Simulation summary

Q: What does r²SCAN give for TiPdAu (I4mm)?
A: The volume is 16.0 A^3/atom.

Task: estimate the PET-MAD-S 1.6 (machine-learned potential) result for PbCu5 (C2/m, no. 12).
Answer: volume 14.2 A^3/atom

Q: What does r²SCAN give for AlMo6Si (P4/mmm, no. 123)?
A: The volume is 15.1 A^3/atom.

Q: What does r²SCAN+D3(BJ) give for Sn2VTiS8 (P-3m1, no. 164)?
A: The volume is 20.7 A^3/atom.

Task: estimate the PBEsol result for MnCu6O8 (Fm-3m, no. 225).
Answer: volume 9.6 A^3/atom

Task: estimate the PBEsol result for BiCuBa (P63/mmc, no. 194).
Answer: volume 29.7 A^3/atom
In the lab, BiCuBa (P63/mmc) shows a volume of 30.43 Å³/atom (diffraction).

Q: What does PBEsol give for CsCl-type LaIn (Pm-3m)?
A: The volume is 29.5 A^3/atom.

Task: estimate the PET-OMat-S (machine-learned potential) result for ZrAl2BaO6 (P21/c, no. 14) (at 2.5 GPa).
Answer: volume 13.7 A^3/atom

Task: estimate the PBEsol result for CoTa8 (I4/mmm, no. 139) (-1% (001) biaxial strain).
Answer: volume 16.6 A^3/atom

Q: What does r²SCAN give for Ni5Co4Mo3 (P4/mmm, no. 123)?
A: The volume is 11.5 A^3/atom.

Task: estimate the TM result for Hf2Zr3N4 (P-3m1).
Answer: volume 13.1 A^3/atom

Q: What does r²SCAN+D3(BJ) give for NbW3S3Se5 (P3m1)?
A: The volume is 19.8 A^3/atom.

Q: What does r²SCAN give for CoMo2Si2 (C2/m)?
A: The volume is 13.2 A^3/atom.

Task: estimate the PBEsol result for HgCd2MgS4 (I-42m, no. 121) (+1.6% uniaxial strain parallel to [100]).
Answer: volume 24.4 A^3/atom

Task: estimate the CHGNet 0.3.0 (machine-learned potential) result for Rh4SmLaSi4 (Cmmm, no. 65) (-1% (010) biaxial strain).
Answer: volume 17.2 A^3/atom

Q: What does PBEsol give for Sn4LiNaCl10 (I422, no. 97)?
A: The volume is 24.5 A^3/atom.

Task: estimate the CHGNet 0.3.0 (machine-learned potential) result for FeHf3 (Cmcm, no. 63) (+2% (001) biaxial strain) (remark: doubtful: it relaxed to a cell whose proportions differ from the given one's by over 8%).
Answer: volume 19.4 A^3/atom

Task: estimate the MS1 result for LaAlSe3 (R-3c).
Answer: volume 24.0 A^3/atom

Task: estimate the PBEsol result for Cu3NaS2 (R-3m, no. 166).
Answer: volume 16.1 A^3/atom

Q: What does PBEsol give for Be6HgTe7 (I-4m2, no. 119)?
A: The volume is 23.7 A^3/atom.

Task: estimate the r²SCAN+rVV10 result for PtMo2ReTe8 (P2/m, no. 10).
Answer: volume 25.8 A^3/atom

Task: estimate the r²SCAN result for Ir4FeCa2Ge3 (P-4m2, no. 115).
Answer: volume 17.8 A^3/atom

Q: What does PBEsol give for CrTl2F6 (P-3m1, no. 164)?
A: The volume is 15.5 A^3/atom.

Task: estimate the PBEsol result for Sn4CdCuO6 (Pm, no. 6) (remark: doubtful).
Answer: volume 17.3 A^3/atom

Task: estimate the PET-OMat-S (machine-learned potential) result for Hg2Zn3MgTe6 (C2, no. 5).
Answer: volume 32.6 A^3/atom

Task: estimate the WC result for AuSb (P21/m, no. 11) (remark: doubtful: it relaxed to a cell whose proportions differ from the given one's by over 8%).
Answer: volume 22.2 A^3/atom

Q: What does PBEsol give for Fe5CoAl2 (Pbam)?
A: The volume is 11.5 A^3/atom.

Q: What does revTPSS give for Sn3Ge2 (Cm)?
A: The volume is 23.4 A^3/atom.

Task: estimate the MACE-MPA-0 (machine-learned potential) result for B5P2AsSb2 (P1, no. 1) (ordered P1 structure with 67% unlike-atom pairs).
Answer: volume 14.7 A^3/atom

Q: What does SevenNet-0 (machine-learned potential) give for Cs2TeO2F4 (I4/mmm, no. 139) (at 2 GPa)?
A: The volume is 20.6 A^3/atom.

Task: estimate the PBEsol result for pyrite-type GeN2 (-3% uniaxial strain parallel to [111]).
Answer: volume 8.4 A^3/atom

Task: estimate the PBEsol result for trimanganese dinitride (I4/mmm, no. 139) (+1.5% uniaxial strain parallel to [001]) (remark: not the ground state).
Answer: volume 9.3 A^3/atom